We ran DFT-r2SCAN on AgZn6Al5 (space group C2/m) and found that its Zn–Al nearest-neighbor distance is 2.72 Å and its Ag–Zn nearest-neighbor distance is 2.75 Å.

We ran r2SCAN+rVV10 on EuCuCmTe3 (space group Cmcm, No. 63) and found that its Cu–Te nearest-neighbor distance is 2.63 Å, its nearest-neighbour distance d(Cm–Te) is 3.08 Å and its Eu–Te nearest-neighbor distance is 3.28 Å.

We ran r2SCAN+rVV10 on C15H14N4O5 (space group P-1) and found that its density-of-states mass of conduction electrons is 7.6 m_e, its CB effective density of states at 300 K is 5.3e+20 per cm³, its energy distance from the lowest conduction band to the next is 0.13 eV, its hole mass is 7.1 m_e, its hole density-of-states effective mass is 7.7 m_e and its NV (300 K) is 5.3e+20 per cm³.

We ran r2SCAN+U on FeCaF4 (space group C2/c, No. 15) and found that its Fe 3d PDOS per atom integrated over occupied states is 6.1, its Fe 3d-band center vs. VBM (occupied states) is -3.38 eV, its F 2p PDOS per atom integrated over occupied states is 5.8 and its F 2p-band center vs. VBM (occupied states) is -5.03 eV.

When ZnIrHfMg (space group F-43m, No. 216) is calculated with DFT-r2SCAN, the mean Bader effective charge QB of Mg is 1.60 e, the mean Bader effective charge QB of Hf is 1.58 e, the mean Bader effective charge QB of Ir is -2.57 e and the mean Bader effective charge QB of Zn is -0.61 e.

When AlK6Te4Cl (space group P63mc, No. 186) is calculated with r2SCAN+rVV10, the Al–Te nearest-neighbor distance is 2.63 Å, the K–Cl nearest-neighbor distance is 3.09 Å and the K–Te nearest-neighbor distance is 3.48 Å.

When FeLiF5 (space group C2/c, No. 15) is calculated with r2SCAN+U, the volume per atom is 11.6 Å³ per atom.

When tin(IV) fluoride (space group I41/amd, No. 141) is calculated with DFT-r2SCAN, the in-plane electron effective mass m*ab is 0.43 m_e and the electron m* (∥ c) is 0.66 m_e.

We ran DFT-r2SCAN on Cu2Hf3 (space group I4/mmm, No. 139) and found that its volume-normalized absorption cross section of a small nanosphere in water (400–700 nm) is 14 μm²/μm³ and its volume-normalized absorption cross section of a small nanosphere in water (700–1350 nm) is 6.4 μm²/μm³.

We ran DFT-r2SCAN on PdIrRh6 (space group C2/m, No. 12) and found that its N(EF) including spin-orbit coupling is 1.21 per eV per atom.

When cubic scandium fluoride is calculated with DFT-r2SCAN, the slope of Eg versus pressure is 57.1 meV/GPa, the calculated dE_g/d ln V is -5.63 eV, the calculated logarithmic volume derivative of the minimum direct bandgap is -5.83 eV and the K is 98.6 GPa. When it is measured, the bulk modulus is 60 GPa (powder, high-pressure diffraction in silicone oil).

We ran DFT-r2SCAN on In3Au2Ag4 (space group P-1, No. 2) and found that its calculated SOC-corrected band gap is 0.00 eV.

We ran DFT-r2SCAN on Ga4PtRhSr2 (space group Amm2, No. 38) and found that its ΔHf is -0.73 eV per atom.

We ran DFT-r2SCAN on MgRh4Sn3 (space group I4/mmm) and found that its average volume of magnesium atoms by Bader partitioning is 5.3 Å3, its average volume of rhodium atoms by Bader partitioning is 19.0 Å3 and its average volume of tin atoms by Bader partitioning is 16.3 Å3.

We ran r2SCAN+U shifted to the HSE06 gap on Fe3Pb8F24 (space group P-1, No. 2) and found that its calculated absorption threshold measured from the band-gap energy is 1.75 eV, its direct optical absorption onset E_onset at 10 μm⁻¹ is 6.16 eV, its α at 589 nm (direct transitions only) is 0.00 per μm and its ideal solar cell efficiency for a 0.5 μm thick absorber with direct absorption only is 0.5 %.

When GaV2Ti (space group Ama2, No. 40) is calculated with DFT-r2SCAN, the Ti 3d partial density of states at the Fermi level per eV per Ti atom is 1.14, the V 3d partial density of states at the Fermi level per eV per V atom is 0.77, the Ga 4s partial density of states at the Fermi level per eV per Ga atom is 0.017 and the Ga 4p partial density of states at the Fermi level per eV per Ga atom is 0.22.

We ran DFT-HSE06 on AgC4O2Br2 (space group P21/c, No. 14) and found that its calculated band-gap energy is 4.01 eV.

We ran DFT-r2SCAN on Nb12VSn3 (space group Pmmm) and found that its shortest Nb–Nb bond length is 2.48 Å, its Nb–V nearest-neighbor distance is 2.85 Å and its Nb–Sn nearest-neighbor distance is 2.94 Å.

We ran DFT-r2SCAN on Al2Cu3Ti (space group P63/mmc, No. 194) (remark: metallic, and in good metals electrons carry most of the heat) and found that its electron thermal conductivity ke at 300 K (WF law) is 23 W m-1 K-1, its Pugh's ductility index (B/G) is 2.06, its longitudinal acoustic velocity is 6.18 km s⁻¹, its S-wave velocity VS is 3.35 km s⁻¹, its average sound velocity is 3.74 km s⁻¹, its Debye temperature θD is 468 K and its minimum lattice thermal conductivity is 1.3 W m-1 K-1.

We ran DFT-r2SCAN on VCo2Si (space group P4/mmm, No. 123) and found that its Vzz(Co) is -1.47 ×10²¹ V/m², its EFG asymmetry (Co) is 0.00, its absolute value of eQV_zz/h at the cobalt nucleus is 14.9 MHz, its highest NQR transition frequency for Co is 3.19 MHz, its Vzz(V) is 2.22 ×10²¹ V/m² and its EFG asymmetry (V) is 0.00.

We ran r2SCAN+U on Ce2Na4Br9 (space group P-3c1, No. 165) and found that its calculated band-gap energy is 0.48 eV.

We ran DFT-r2SCAN on Sc4Ti2Sn3C3 (space group C2/c) and found that its ΔHf is -0.80 eV per atom.

We ran DFT-r2SCAN on AuY5 (space group C2/m, No. 12) and found that its ΔHf is -0.26 eV per atom.

We ran DFT-r2SCAN on Mg14NbZn (space group Amm2) and found that its Nb 4d PDOS per atom integrated over occupied states is 5.2, its DOS-weighted average of E − EF over occupied Nb 4d states is -1.33 eV, its Zn 3d PDOS per atom integrated over occupied states is 10 and its DOS-weighted average of E − EF over occupied Zn 3d states is -7.26 eV.